SrCd3In6O12Te (space group R3m, no. 160) was studied in HSE06, where its calculated E_gap equals 1.88 eV.
MoPd3 (space group P63/mmc) was studied in SOGGA11, where its calculated E_gap equals 0.00 eV.
NaPS (space group P21/m, no. 11) was studied in GGA-PBEsol, where its mean atomic volume equals 22.0 Å³/atom.
Within GGA-PBEsol, ScMn2Si2 (space group I4/mmm, no. 139) (at the lattice parameters of ErMn2Si2) is found to have a lowest ω_opt(Γ) (< 0 if imaginary) of 161.4 cm^-1.
SnSeS4 (space group P2/m) was studied in LDA (remark: without LO-TO splitting), where its maximum zone-center phonon frequency (no LO-TO splitting) equals 351 cm^-1.
Mg4NiRh (space group Cmmm, no. 65) (-3% isotropic strain within the (010) plane) was studied in r2SCAN-L, where its mean atomic volume equals 15.9 Å³/atom.
BaAg2As2 (space group I4/mmm) (on the lattice of BaAg2Si2) was studied in r2SCAN+SOC, where its calculated E_gap equals 0.00 eV.
TiVGe (space group I4/mmm, no. 139) (-0.5% [100] uniaxial strain) was studied in MACE-MPA-0 (machine-learned potential), where its lowest ω_opt(Γ) (< 0 if imaginary) equals 128.0 cm^-1.
KB2SbO6 (space group R-3, no. 148) was studied in SevenNet-l3i5 (machine-learned potential), where its stiffness matrix element C44 equals 18.21 GPa, its polycrystalline Poisson's ratio ν (Hill average) equals 0.248, its longitudinal wave velocity of the polycrystalline aggregate equals 5.345 km/s, its transverse wave speed c_T in a polycrystalline solid equals 3.095 km/s and its θ_D^el equals 434.5 K.
Within GGA-PBEsol, SrAl2O4 (space group Pnma, no. 62) is found to have a lowest ω_opt(Γ) (< 0 if imaginary) of 103.1 cm^-1.
NiSi2 (space group Fm-3m) (+1.2% biaxial strain in the (111) plane) was studied in r2SCAN+rVV10, where its density of states within about 0.2 eV of the Fermi energy equals 0.277 states/eV per atom, its Fermi velocity averaged over the Fermi surface equals 6.559 10⁵ m/s, its directionally averaged bare plasma frequency equals 5.391 eV, its intraband plasma frequency ω_p (E ∥ ab) equals 5.424 eV, its intraband plasma frequency ω_p (E ∥ c) equals 5.327 eV and its product of resistivity and electron mean free path, averaged over directions equals 13.81 10⁻¹⁶ Ω m². As measured, unstrained NiSi2 (Fm-3m) has a plasma energy of 4.6 eV (Drude fit to optical constants). As measured, unstrained NiSi2 (Fm-3m) has a plasma energy of 4.6 eV.
CsYSe2 (space group P-3m1, no. 164) was studied in GGA-PBEsol, where its stiffness matrix element C13 equals 20.09 GPa, its stiffness matrix element C33 equals 83.74 GPa, its stiffness matrix element C44 equals 18.64 GPa, its polycrystalline Poisson's ratio ν (Hill average) equals 0.265, its longitudinal wave velocity of the polycrystalline aggregate equals 3.631 km/s and its transverse wave speed c_T in a polycrystalline solid equals 2.054 km/s.
Within GGA-PBEsol, Ba3NiO4 (space group R-3c, no. 167) is found to have a mean atomic volume of 17.8 Å³/atom.
Within PET-MAD-S 1.6 (machine-learned potential), LiSr2CuSb2 (space group P-6m2, no. 187) is found to have a heat of formation of -0.97 eV atom⁻¹.
Rb2TlInBr4 (space group P2/m, no. 10) was studied in r²SCAN, where its mean bond length between the Rb site and its 6 nearest neighbours equals 3.436 Å.
Within GGA-PBEsol, CaMnSe2O8 (space group C2/m, no. 12) is found to have a K_0 of 51 GPa.
ordered Ba0.5Ca0.5Ga2O4 (space group Imm2, no. 44) (at 15 gigapascals) was studied in GGA-PBEsol, where its static dielectric constant equals 9.8.
Within GGA-PBEsol, Sr3TiAl2O9 (space group P-3m1) is found to have a K_0 of 169 GPa.
NiGa2S4 (space group C2/m, no. 12) was studied in r2SCAN+rVV10, where its heat of formation equals -0.81 eV atom⁻¹.
Within RS-DDH, AlSiP (space group P3m1, no. 156) is found to have a calculated E_g (direct) of 2.535 eV.
Cu7Si (space group Fm-3m, no. 225) was studied in vdW-DF3-opt1 (remark: doubtful: the k-mesh, or the interpolation on it, may be too coarse), where its density of states within about 0.2 eV of the Fermi energy equals 0.273 states/eV per atom.
Within GGA-PBEsol, ordered In0.2Ga0.8As (space group Imm2, no. 44) is found to have a VRH shear modulus G of 38.80 GPa, a Young's modulus (Voigt–Reuss–Hill average) of 97.27 GPa, a polycrystalline Poisson's ratio ν (Hill average) of 0.253, an estimated Vickers hardness (empirical correlation) of 5.859 GPa, a longitudinal wave velocity of the polycrystalline aggregate of 4.670 km/s and a transverse wave speed c_T in a polycrystalline solid of 2.684 km/s.
Within optB88-vdW, NbCo2Cu (space group Fm-3m, no. 225) (at the lattice parameters of NbCo2Al) is found to have a net magnetization of 0.00 μ_B/atom.
ScGaAlN3 (space group I4mm, no. 107) was studied in r²SCAN (remark: without LO-TO splitting), where its maximum zone-center phonon frequency (no LO-TO splitting) equals 743 cm^-1.